{"compound": "L12 Ag3Mg", "method": "PET-OMat-S (machine-learned potential)", "volume [A^3/atom]": 18.0, "experimental value": "volume = 17.34 Å³/atom (diffraction)"}
{"compound": "TiTaN", "space_group": "P4/nmm", "system": "-0.5% equibiaxial strain in (100)", "method": "DFT-r2SCAN", "volume [A^3/atom]": 12.5}
{"compound": "SnO2", "space_group": "I-42d", "method": "DFT-PBEsol", "volume [A^3/atom]": 21.9, "experimental value": "SnO2 (P42/mnm): volume = 11.91 Å³/atom (diffraction)"}
{"compound": "SnSi2", "space_group": "Cm", "method": "DFT-PBEsol", "volume [A^3/atom]": 24.3}
{"compound": "ReSr2LiO6", "space_group": "P4/mmm", "system": "P4/mmm-ordered, unlike-pair fraction 67%", "method": "DFT-r2SCAN", "volume [A^3/atom]": 12.2}
{"compound": "Hf8C3N3", "space_group": "C2/m", "system": "C2/m-ordered, unlike-pair fraction 33%", "method": "SevenNet-0 (machine-learned potential)", "volume [A^3/atom]": 13.9}
{"compound": "NiCu3", "space_group": "I4/mmm", "system": "[100] axis strained uniaxially by -1%", "method": "PET-MAD-S 1.6 (machine-learned potential)", "volume [A^3/atom]": 11.1}
{"compound": "PtAs2", "space_group": "Pa-3", "method": "DFT-r2SCAN", "volume [A^3/atom]": 18.1, "experimental value": "volume = 17.71 Å³/atom (diffraction)"}
{"compound": "sulvanite-type TaCu3S4", "space_group": "P-43m", "method": "DFT-PBE", "volume [A^3/atom]": 21.4}
{"compound": "ordered Hg0.5Zn0.5S", "space_group": "P3m1", "method": "DFT (LDA)", "volume [A^3/atom]": 21.5}
{"compound": "TiO2", "space_group": "P6_222", "method": "DFT-PBE", "volume [A^3/atom]": 20.0, "experimental value": "TiO2 (P42/mnm): volume = 10.41 Å³/atom (diffraction)"}
{"compound": "BaPbHf2O6", "space_group": "P4/mmm", "method": "DFT-r2SCAN", "volume [A^3/atom]": 14.3}
{"compound": "ordered Cd0.5Zn0.5Te", "space_group": "R3m", "method": "Stillinger-Weber (force field)", "volume [A^3/atom]": 31.0}
{"compound": "CrAgS2", "space_group": "R3m", "system": "[0001] axis strained uniaxially by +1%", "method": "PET-OMat-S (machine-learned potential)", "volume [A^3/atom]": 18.6, "experimental value": "unstrained CrAgS2 (R3m): volume = 17.93 Å³/atom (4 K, diffraction)"}
{"compound": "zinc-blende SiGe", "space_group": "F-43m", "method": "GFN1-xTB (tight binding)", "volume [A^3/atom]": 23.1}
{"compound": "SnMgO3", "space_group": "Pm-3m", "method": "PET-OMat-S (machine-learned potential)", "volume [A^3/atom]": 13.1}